DFT results

[DFT-HSE06] ZnTeO₄ (P2/c, #13), ε_biax = +3.6% in the (010) plane: calculated minimum direct band gap = 2.677 eV, strain energy per atom = 23.37 meV atom⁻¹, ⟨σ∥⟩ (tension positive) = 8.907 GPa
[DFT-PBEsol] L12 ZrRh3 (Pm-3m): stiffness matrix element C44 = 163.2 GPa, Voigt-Reuss-Hill Poisson ratio ν_VRH = 0.279, longitudinal wave velocity of the polycrystalline aggregate = 6.030 km/s, transverse elastic wave velocity in the polycrystal = 3.340 km/s, Debye temperature (elastic) = 450.2 K; vs experiment: Debye temperature 436 K (calorimetric)
[RPA@r2SCAN] WAl (Fd3̄m, #227) (remark: doubtful: it includes the strain energy of another functional's geometry): E_f = 0.0 eV/atom
[DD-RSH-CAM] ZrSnO₄ (C2/m, #12): calculated VBM–CBM gap = 6.7 eV
[OFR2] Hf3Ge3N8 (R-3m), +3% biaxial strain in the (11-20) plane: calculated minimum direct band gap = 1.443 eV
[r2SCAN+rVV10] Sb₂Se₃S (Cm, #8) (remark: doubtful: it includes the strain energy of another functional's geometry): E_f = -0.3 eV/atom
[DFT-r2SCAN] ZnTe (F-43m), at 4 GPa: calculated minimum direct band gap = 2.146 eV; vs experiment: ZnTe (F-43m) at ambient pressure: band gap 2.26 eV
[HSE12] SnAs₂Se₄ (R3̄m, #166): calculated VBM–CBM gap = 0.7 eV
[MACE-MPA-0 (machine-learned potential)] TaCu₂Al (Cmmm, #65): volume per atom = 14 A^3/atom
[DFT-PBEsol] WMoPt₂ (Pmm2, #25): DOS within ~0.2 eV of EF = 0.714 states/eV per atom, mean carrier speed at the Fermi energy = 3.712 10⁵ m/s, G_VRH = 161.2 GPa, polycrystalline Young's modulus (Hill) = 413.6 GPa, direction-averaged Drude plasma frequency = 5.024 eV, bulk resistivity × MFP, directional mean = 9.653 10⁻¹⁶ Ω m²
[OFR2] HfZrTiTe6 (P312): DOS within ~0.2 eV of EF = 0.352 states/eV per atom
[HSE06+BSE] calcite CaCO₃: binding energy of the lowest Q = 0 exciton = 3.108 eV, first bright exciton energy EX = 5.825 eV, refractive index at 589 nm including excitonic effects = 1.718; vs experiment: refractive index 1.63 (powder, filler pigment)
[r2SCAN+SOC] ScIrFeGa (F4̄3m, #216): calculated VBM–CBM gap = 0.0 eV
[DFT (LDA)] Ba₂CaSiO₅ (P4̄2m, #111) (remark: doubtful: it includes the strain energy of another functional's geometry): enthalpy of mixing ΔH_mix from the P4̄3m end members Ba₃SiO₅ and Ca₃SiO₅ = 57.71 meV atom⁻¹
[r2SCAN+D3(BJ)] 1T-SnS₂, applied [112̄0]–[11̄00] shear of +1.5%: calculated VBM–CBM gap = 1.7 eV; vs experiment: unstrained SnS2 (2H, P-3m1): band gap 2.2 eV (indirect)
[MS-PBEl] Y₂BiTe (R3̄m, #166): E_f = -1.2 eV/atom
[rVV10] HfSn₄Se₉Te (P3m1, #156), in the unit cell of HfPt₄Se₉Te: DOS within ~0.4 eV of EF = 0.230 states/eV per atom
[rVV10] LaFBr₂ (P6₃/mmc, #194), uniaxial [112̄0] strain of -0.75%: lowest zone-center optical phonon frequency (negative if imaginary) = 20.71 cm-1
[DFT-PBEsol] Mo₃WSe₁₂ (R3̄, #148): E_f = -0.3 eV/atom
[optPBE-vdW] Y3PtNi2 (P4/mmm): E_f = -0.7 eV/atom
[vdW-DF3-opt2] RbNaAg2Se2Te4 (C2) (remark: doubtful: it includes the strain energy of another functional's geometry): enthalpy of mixing ΔH_mix from the C2/c end members RbAgSeTe₂ and NaAgSeTe₂ = 8.833 meV atom⁻¹
[PBE0-1/3] MgBe₂As₂ (P3̄m1, #164): calculated VBM–CBM gap = 2.1 eV
[PET-OMat-S (machine-learned potential)] HfMnPtRh (F4̄3m, #216): E_f = -0.7 eV/atom
[DFT-HSE06] AuCuBr₆ (R3̄, #148): calculated VBM–CBM gap = 0.6 eV